DFT results

## S1 Te1 (#1), -1% biaxial strain in the (001) plane
r2SCAN results
remark: doubtful: it relaxed to a cell whose proportions differ from the given one's by over 8%
average volume per atom: 30 Å^3/atom

## wakefieldite (YVO$_4$), -1.5% biaxial strain in the (001) plane
TM results
average volume per atom: 13 Å^3/atom
measured: unstrained YVO4 (I41/amd): volume = 13.28 Å³/atom (diffraction)